Calculated properties

crystal	space group	case	theory	remark	result	experiment
Ba2MoO6Ti	No. 225	-	r2SCAN	-	volume 13.0 Å³ per atom	-
ordered Sr0.5Ca0.5AuSn	No. 164	-	PET-OMat-S (machine-learned potential)	-	volume 26.0 Å³ per atom	-
BaCu4Sr2	No. 71	with the lattice vectors of BaSr2Ag4	r2SCAN	-	density of states within about 0.2 eV of the Fermi level 0.508 states/eV per atom	-
AgNi8Sn3	No. 187	-	PET-OMat-S (machine-learned potential)	-	shear modulus (Hill average) 32.03 GPa; Young's modulus (Hill average) 89.70 GPa; elastic constant C11 223.3 GPa; elastic constant C12 170.5 GPa; elastic constant C13 69.30 GPa; elastic constant C33 286.6 GPa	-
Cu12Mo	No. 204	-	PET-OMat-S (machine-learned potential)	-	formation energy 0.23 eV per atom	-
As4BiS4Sb3	No. 8	-	vdW-DF2	-	formation energy -0.18 eV per atom	-
Ba3Sr2CaO6	C2	-	PBEsol	-	hole mass (harmonic mean over directions) 2.155 m_e	-
La4O4S3Se	No. 8	at p = 6 GPa	r2SCAN	-	electron effective mass 0.55 electron masses	-
NbRu2Ti3	No. 123	-	HSE06	-	lowest optical phonon at the zone centre (negative if imaginary) 120.5 cm⁻¹	-
Fe4Pt3Ni	Pmmm	on the lattice of Fe4Co3Ni	PBEsol	-	density of states within about 0.2 eV of the Fermi level 1.374 states/eV per atom; spin polarisation near the Fermi level -50.72 %; largest spin moment on one atom 2.451 μB; magnetocrystalline anisotropy (positive for an easy axis) 0.176 meV/atom; magnetocrystalline anisotropy per volume (positive for an easy axis) 2.567 MJ/m³; orbital moment of the most magnetic element 0.040 μB	-
tetragonal LiO2Y	No. 141	-	MACE-MPA-0 (machine-learned potential)	-	bulk modulus 84 GPa	-
AlCdNO	No. 26	-	r2SCAN	-	volume 12.8 Å³ per atom	-
ScAgAlSn	Pmmm	-	HSE06	-	density of states within about 0.2 eV of the Fermi level 0.264 states/eV per atom; mean Fermi velocity 9.049 10⁵ m/s; shear modulus (Hill average) 45.32 GPa; Young's modulus (Hill average) 115.0 GPa; Poisson's ratio (Hill average) 0.269; longitudinal speed of sound in a polycrystal 4.752 km/s	-
C3Hf2Mo2	No. 160	-	vdW-DF-C09	doubtful: it includes the strain energy of another functional's geometry	formation energy -0.51 eV per atom	-
CdHg5Te6	No. 156	-	r2SCAN	-	lattice constant a 4.652 Å; lattice constant c 22.77 Å; density 7.321 g/cm³; mean distance to the nearest neighbour 2.845 Å	-
C18H10Cl2O2S2	No. 2	-1.2% strain applied along the [100] axis	rVV10	-	volume 10.9 Å³ per atom	unstrained C18H10Cl2O2S2 (P-1): volume = 11.20 Å³/atom (130 K, diffraction)